LaAg2Si2 (I4/mmm): calculated and measured properties

Lattice constant a. Calculations give 4.259 Å with PBEsol and 4.312 Å with r2SCAN. In the lab it is 4.295 Å (diffraction).

Volume. Calculations give 19.32 Å³/atom with SCAN+rVV10, 20.61 Å³/atom with SOGGA11, 19.76 Å³/atom with r2SCAN+SOC, 19.09 Å³/atom with PBEsol, 19.9 Å³/atom with PET-OMat-S (machine-learned potential), 19.78 Å³/atom with r2SCAN, 19.76 Å³/atom with HSE06, 19.94 Å³/atom with PBE, 20.01 Å³/atom with SevenNet-l3i5 (machine-learned potential), 18.61 Å³/atom with LDA, 19.08 Å³/atom with PBEsol+U and 19.39 Å³/atom with r2SCAN+D3(BJ)+SOC. Experiment gives 19.63 Å³/atom (diffraction).

Lattice constant c. Calculations give 10.53 Å with PBEsol and 10.63 Å with r2SCAN. Experiment gives 10.64 Å (diffraction).